Computed values

crystal  space group  system  method  remark  result  measured
VPd2Pb  Fm-3m, #225  -  PET-OMat-S (machine-learned potential)  not the ground state; without LO-TO splitting  maximum zone-center phonon frequency (no LO-TO splitting) 144 cm⁻¹  -
NiFe  Pm-3m  at 7.5 GPa  PBE  -  net magnetization 1.72 μB per atom  Fe0.5Ni0.5 (alloy, Fm-3m) at ambient pressure: saturation moment per atom 1.56 μB (single crystal, 300 K, disordered, volume magnetization)
Pb2TiNbO6  P4/mmm, #123  on the lattice of Pb2TiVO6  LDA  -  density of states within about 0.2 eV of the Fermi energy 0.201 states/eV per atom  -
hcp Ag  P63/mmc  -  PBE+rVV10L  -  calculated E_g 0.00 eV  Ag (phase not stated): band gap 0 eV (a metal, no gap)
1T-NbTe2  P-3m1  +3% biaxial strain in the (0001) plane  vdW-DF-C09  -  lowest q = 0 optical phonon frequency ν_opt (minus sign if imaginary) 108.2 cm⁻¹  -
BaSrTi2O6  I4mm  -1% uniaxial strain along [100]  PET-OMAD-S+D3(BJ) (machine-learned potential)  -  strain-induced change in total energy 1.083 meV per atom; uniaxial tensile stress (negative in compression) -2.887 GPa  -
Ba2TiSnO6  P4mm, #99  -2% biaxial strain in the (001) plane  PBE  -  volume per atom 13.8 Å3/atom  -
Rb2PbSnI6  P4/mmm, #123  -  PET-MAD-S 1.6 (machine-learned potential)  -  lowest q = 0 optical phonon frequency ν_opt (minus sign if imaginary) -29.73 cm⁻¹  -
2H-gallium monophosphide  -  -  PBE+D3(BJ)  -  volume per atom 20.7 Å3/atom  GaP (F-43m): volume 20.24 Å³/atom (diffraction)
K2BaMgP2O8  P-3m1, #164  -0.5% biaxial strain in the (0001) plane  r2SCAN  -  calculated direct gap E_g,dir 6.489 eV  -
ilmenite-type manganese metastannate  R-3, #148  +1.5% uniaxial strain along [1-100]  PET-OMat-S (machine-learned potential)  -  volume per atom 12.7 Å3/atom  unstrained MnSnO3 (R-3): volume 12.02 Å³/atom (diffraction)
WS2 (tungsten(IV) sulfide)  -  2D slab  HSE06@PBE  -  ionization energy 5.88 eV  -
PtSi (platinum monosilicide)  Pm-3m, #221  -  RPBE  -  volume per atom 14.8 Å3/atom  PtSi (Pnma): volume 14.95 Å³/atom (diffraction)
K4CdMn3F12  Cmmm  -  PBE+U  -  maximum local spin moment 4.670 μB  -
In3GaTeSe3  P3m1, #156  +1% uniaxial strain along [0001]  PBE+D3(BJ)  -  mean lateral strain ε_lat -0.123 %  -
CSi3  P-4m2  at 3 GPa  PBE  without LO-TO splitting  maximum zone-center phonon frequency (no LO-TO splitting) 628 cm⁻¹  -